Simulation summary

α-germanium telluride, point defect In_Ge, doped at 1 in 16, biaxially strained by -1.5% in the (0001) plane; PBEsol; length of lattice vector a: 4.100 Å; lattice constant c: 10.69 Å; average of the 6 shortest interatomic distances from the doping site: 3.024 Å; relative change in mean atomic volume: 0.579 %
rhombohedral Al3GaO6(11-20) slab (R-3), t_film = 4.8 Å; PBEsol; calculated energy gap: 2.9 eV [measured: Al3GaO6 (alloy, R-3c): band gap = 7.88 eV (film, XPS energy-loss onset)]